NiCr2O4 (Fd-3m) by PBE => volume 10.4 Å³ per atom [observed: volume = 10.24 Å³/atom (302 K, diffraction)]
Ni₂PtCuAl₂ (P4̄m2) by LDA => volume 14.6 Å³ per atom
SnSi₂C₃ (I4̄m2) by LDA => volume 11.6 Å³ per atom
ScPb2TaO6 (Pmm2), -2% biaxial strain in the (001) plane by PBEsol => volume 13.3 Å³ per atom
GeSi₄C₅ (I4̄) by GFN1-xTB (tight binding) => volume 11.5 Å³ per atom
ZrV₄N₅ (Immm), +1.2% uniaxial strain along [100] by r²SCAN => volume 9.5 Å³ per atom
Ag₅VO₄ (Pmn2₁) by PBE+U => volume 16.2 Å³ per atom
Li2AgF6 (Cmmm) by PBEsol => volume 11.2 Å³ per atom
Fe₉PtPd₂ (P4/mmm) by PBEsol => volume 12.5 Å³ per atom
tetragonal FeSi₂, -0.75% uniaxial strain along [100] by LAK => volume 12.3 Å³ per atom [observed: unstrained FeSi2 (P4/mmm): volume = 12.88 Å³/atom (diffraction)]
rock-salt YSb (Fm-3m), at 4.5 GPa by PBE => volume 27.9 Å³ per atom [observed: YSb (Fm-3m) at ambient pressure: volume = 29.28 Å³/atom (diffraction)]
Na₂MgPbO₄ (I4̄m2), at 3 GPa by PBEsol => volume 11.6 Å³ per atom
CdMnTe₂ (I4̄2d), at 1.5 GPa by PBEsol => volume 31.1 Å³ per atom
LaCeBr6 (P-6) by PBE => volume 32.0 Å³ per atom
Ni2Pd2GeSi3 (Pm) by PBEsol => volume 13.6 Å³ per atom
SnSi₅C₆ (R3), +1.6% biaxial strain in the (0001) plane by PBEsol => volume 11.5 Å³ per atom
YFeSi (P4/nmm) by PBE => volume 17.7 Å³ per atom
AsScSe₂Te (R3m) by r²SCAN+D3(BJ) => volume 24.9 Å³ per atom
SnZnO₂ (P4mm) by SevenNet-0+D3(BJ) (machine-learned potential) (remark: doubtful: it relaxed to a cell whose proportions differ from the given one's by over 8%) => volume 15.1 Å³ per atom
Bi₂S₃ (R3̄m), +2% uniaxial strain along [11-20] by PBEsol+D3(BJ) => volume 24.4 Å³ per atom [observed: unstrained Bi2S3 (Pnma): volume = 25.11 Å³/atom (diffraction)]
Ti4FeS8 (C2/m), at 2.5 GPa by PBEsol => volume 15.6 Å³ per atom [observed: Ti4FeS8 (C2/m) at ambient pressure: volume = 17.82 Å³/atom (diffraction)]
IrAgCd₄Al₂ (R3m), at 10 GPa by PBEsol => volume 17.4 Å³ per atom
RhIrAl₂ (P4/mmm) by PET-OMat-S (machine-learned potential) => volume 13.6 Å³ per atom
PbCaZr₂O₆ (P4/mmm) by r²SCAN => volume 14.1 Å³ per atom
InGaPSb (Pm) by SevenNet-0 (machine-learned potential) => volume 28.1 Å³ per atom
PdFe (C2/m) by EAM (force field) => volume 13.3 Å³ per atom
Li₂TiO₃ (Immm) by PET-MAD-S 1.6 (machine-learned potential) => volume 8.5 Å³ per atom [observed: Li2TiO3 (C2/c): volume = 8.86 Å³/atom (diffraction)]
As₂PCl (P3m1) by rev-vdW-DF2 => volume 21.1 Å³ per atom
double perovskite Cs₂InBiBr₆ by r²SCAN => volume 41.2 Å³ per atom
Sn₃Si₄Ge₇ (R3m), +0.5% biaxial strain in the (0001) plane by CHGNet 0.3.0 (machine-learned potential) (remark: doubtful: it relaxed to a cell whose proportions differ from the given one's by over 8%) => volume 25.1 Å³ per atom
alpha-Sr₂VO₄, +0.75% biaxial strain in the (110) plane by r²SCAN => volume 13.3 Å³ per atom [observed: unstrained Sr2VO4 (I4/mmm): volume = 13.22 Å³/atom (diffraction)]
Hf₃Zr₄C₂N₅ (I4mm), -0.8% biaxial strain in the (001) plane by PBEsol => volume 11.7 Å³ per atom